Computed values

With PBE+U, we obtain for Na2MnSnO4 (No. 31) a ΔH_f of -1.96 eV/atom.
Calculations on SnMoSSe3 (No. 156) with revPBE yield a near-Fermi-level density of states (DOS, window half-width ≈ 0.2 eV) of 0.177 states/eV per atom.
Calculations on Hf2ZrTiO8 (Pm) with SevenNet-0+D3(BJ) (machine-learned potential) yield a volume of 11.3 Å3/atom.
With r²SCAN, we obtain for InGaNAs (No. 156) a ΔH_f of 0.11 eV/atom.
Calculations on VF2 (vanadium(II) fluoride) (No. 136) (-0.5% equibiaxial strain in (001)) with mBJ yield a hole effective mass m_h* harmonically averaged over directions of 4.375 m_e and a largest atomic spin magnetic moment of 2.760 μB.
Calculations on GaLuO3 (R3) with MACE-MPA-0 (machine-learned potential) yield a ΔH_f of -2.78 eV/atom.
In experiments on unstrained GaLaO3 (R-3c), a = 5.543, c = 13.433 Å (diffraction). In experiments on unstrained GaLaO3 (perovskite, Pnma), the density is 7.208 g/cm³ (from unit-cell volume). With PBE, we obtain for rhombohedral GaLaO3 (+1.2% equibiaxial strain in (0001)) a lattice parameter a of 5.662 Å, a c of 13.36 Å, a calculated density of 6.893 g/cm³, an average nearest-neighbour interatomic distance of 2.100 Å, a d_min(La–first shell) of 2.425 Å and a longest La–X distance (X = first-shell neighbor) of 2.425 Å.
Calculations on Pb2ZrSnO6 (Amm2) (-3% biaxial strain in the (100) plane, other dimensions held) with r²SCAN yield a hole effective mass m_h* harmonically averaged over directions of 0.641 m_e and an average in-plane stress (tensile positive) of -12.06 GPa.
As measured, InGaP2 (partially ordered, R3m) has an electron mass of 0.08 m_e (film, from linear shift of interface free-electron to acceptor line in GaAs/InGaP2 heterostructure, magneto-photoluminescence). Calculations on CuPt-ordered InGaP2 (No. 160) ((0001) plane strained biaxially by +3%, remaining dimensions unchanged) with PBE+D3(BJ) yield a conduction-band effective mass of 0.06 m_e.
Calculations on Fe3Pt4Ni5 (No. 38) with PET-OMat-S (machine-learned potential) yield a ΔH_f of -0.18 eV/atom.
With r²SCAN+rVV10, we obtain for TaNbGe4 (No. 22) a near-Fermi-level density of states (DOS, window half-width ≈ 0.2 eV) of 0.312 states/eV per atom.
With PBE0, we obtain for NaBrF (No. 139) (at 4.5 GPa) a calculated lowest direct band-gap energy E_dir of 2.950 eV.
Calculations on RbK2CrO3 (No. 12) with PBE+U yield a ΔH_f of -1.73 eV/atom.
With PBEsol, we obtain for Cs2Pb2Cl3IBr2 (No. 25) a conduction-band effective mass of 0.26 m_e.
Measurements on Li2SO4 (P21/c) find a volume of 11.70 Å³/atom (diffraction). With SevenNet-l3i5 (machine-learned potential), we obtain for β-lithium sulphate (No. 14) a volume of 12.3 Å3/atom.
With PBEsol, we obtain for Ru (ruthenium metal) ([0001], [1-100] shear strain component = +2.25%) (remark: without LO-TO splitting) an ω_max(Γ) of 266 1/cm.
With vdW-DF-cx, we obtain for MoVC2 (No. 51) (+1% equibiaxial strain in (010)) a near-Fermi-level density of states (DOS, window half-width ≈ 0.2 eV) of 0.613 states/eV per atom.
Calculations on AuAgPb3 (C2) (-3% uniaxial strain along [001]) with PBEsol yield a near-Fermi-level density of states (DOS, window half-width ≈ 0.2 eV) of 0.425 states/eV per atom, an E(ε) − E(0) of 0.850 meV/atom and a longitudinal stress in uniaxial tension (+) or compression (−) of -0.298 GPa.
With rev-vdW-DF2, we obtain for TeBr2 (tellurium dibromide) (No. 136) a volume of 40.6 Å3/atom.
Calculations on AuIn (No. 8) with PET-OMAD-S (machine-learned potential) yield a volume of 20.5 Å3/atom.
With rigid-ion Morse (force field), we obtain for TiSiO4 (titanium orthosilicate) (No. 150) (remark: without LO-TO splitting) an ω_max(Γ) of 1064 1/cm.
Calculations on Mg2CdZnO4 (No. 6) ((001) plane strained biaxially by +1.6%, remaining dimensions unchanged) with PBEsol (remark: doubtful) yield a static dielectric constant κ of 8.6.
Calculations on NbV2C2Sn (No. 44) (at 3 GPa) with PBEsol yield a volume of 14.8 Å3/atom.
With PBEsol, we obtain for Sn2PbSi (No. 11) (keeping the Sn2GeSi lattice) (remark: without LO-TO splitting) an ω_max(Γ) of 257 1/cm.